Simulation summary

monoclinic WP2 by r2SCAN → cell volume per atom 14.7 Å³ per atom [experiment: volume = 14.60 Å³/atom (diffraction)]
NaTl3 (P6/mmm) by r2SCAN → cell volume per atom 29.5 Å³ per atom
WO2I2·H2O (Pmn21) by r2SCAN+rVV10 → net magnetization 0.00 μB/atom
K2PtP2 (Cmcm) by r2SCAN → ρ 4.53 g cm⁻³, cohesion energy 3.26 eV per atom, N(E_F) 0.59 per eV per atom
tetragonal LiInBr4 (I-4, #82) by HSE06 → calculated VBM–CBM gap 4.08 eV
tetragonal CaTbBiTe (P4/mmm, #123) by PBEsol → ΔH_f -1.26 eV per atom
rhombohedral Hf2Ni2Bi5 (R3m, #160) by r2SCAN → net magnetization 0.00 μB/atom
tetragonal ThGeSb (P4/nmm, #129) by r2SCAN → current spin polarization P (majority minus minority) 0.0 %, minimum plasma energy ħω_p over all directions 2.11 eV, largest principal value of the plasma frequency tensor 5.28 eV, ρλ product 17.5 10⁻¹⁶ Ω m², resistivity–mean free path product along the most favorable axis 12.6 10⁻¹⁶ Ω m², product of bulk resistivity and mean free path along the least favourable axis 80.4 10⁻¹⁶ Ω m²
cubic ZrRhP (F-43m, #216) by r2SCAN → cell volume per atom 17.6 Å³ per atom
monoclinic Si2SBr2 (C2/m, #12) by the Bethe-Salpeter equation (on r2SCAN's bands) → Bethe-Salpeter binding energy E_b of the first singlet exciton 0.547 eV, E(first bright exciton) − E(S_1) 0.000 meV, energy difference ΔE between the first non-dark singlet state and the lowest singlet state 0.000 meV, total oscillator strength per unit volume of the lowest-energy bright exciton 0.80 per nm³, oscillator strength f of the lowest-energy bright exciton, maximized over light polarization 2.4 per nm³, exciton singlet–triplet splitting 70.3 meV
trigonal CaMgZn4As4 (P-3m1, #164) by r2SCAN → largest principal effective mass of holes 0.84 m₀, splitting between the top two valence bands at the VBM 0.00 eV, closest approach in energy of the next band to the lowest conduction band in the vicinity of the CBM 0.55 eV, closest approach in energy of the top valence band to the next lower band around the VBM 0.00 eV, average effective mass of the heavier carrier 0.58 m₀
tetragonal BiOBr by r2SCAN, of the electrons alone, at long wavelengths → birefringence magnitude 0.369, n 2.457 [experiment: BiOBr (layered BiOBr, P4/nmm): refractive index = 2.2 (nanostructure, at 1550 nm, in the basal plane, spectral ellipsometry)]
rhombohedral Zr3CS2 (R-3m, #166) by PBEsol → intrinsic (phonon-limited) resistivity along the easy transport direction at 300 K 13.47 μΩ-cm, resistivity anisotropy ρ_max/ρ_min 2.09, resistivity due to phonon scattering at 77 K, calculated with Ziman's formula 1.60 μΩ-cm, temperature coefficient of resistivity (TCR) due to electron-phonon scattering at 300 K 0.411 % per K, Drude relaxation time at 300 K 29.7 fs, ħω_p (PBEsol) 3.18 eV
rhombohedral RbK2TbCl6 (R3, #146) by r2SCAN → cell volume per atom 33.6 Å³ per atom
orthorhombic Cs2SrGeO4 (Pmn21, #31) by r2SCAN → calculated minimum direct band gap 3.80 eV
tetragonal BaMg2Cd2 (I4/mmm, #139), wavelength: 300, thickness: 10 by PBEsol → lowest plasma energy E_p over electric-field directions 4.90 eV, reflectivity R(λ = 300 nm) 59 %, plasmonic figure of merit −ε′/ε″ at 300 nm 1.15, L* value 85, colour coordinate a* -1, b* color value (+ yellow, − blue) 8
triclinic Hg3Ta2O2F8 (P1, #1) by r2SCAN+rVV10 → net magnetization 0.00 μB/atom
monoclinic K2Zn(CO3)2 (C2/m, #12) by HSE06 → calculated VBM–CBM gap 5.19 eV
Ca2MnZnSb2F2 (P-4m2), element: Mn by r2SCAN+U+V (U and V by linear response) → highest r2SCAN+U+V on-site magnetic moment 4.42 μ_B
orthorhombic PbIBr (Pnma, #62) by r2SCAN, of the electrons alone → birefringence magnitude 0.207, n 2.540
triclinic GaSn2Br5 (P-1, #2) by r2SCAN+rVV10 → ρ 4.82 g cm⁻³, E_compound − E_competing phases 40 meV per atom, cohesion energy 2.91 eV per atom
AgCO2 (P21/c) by HSE06 → calculated minimum direct band gap 4.03 eV
hexagonal CaGaAlAs2 (P63mc, #186) by r2SCAN+rVV10 → net magnetization 0.00 μB/atom
tetragonal LuPtSi (I41md, #109) by r2SCAN with spin-orbit coupling → r2SCAN mean spin splitting at E_F 171 meV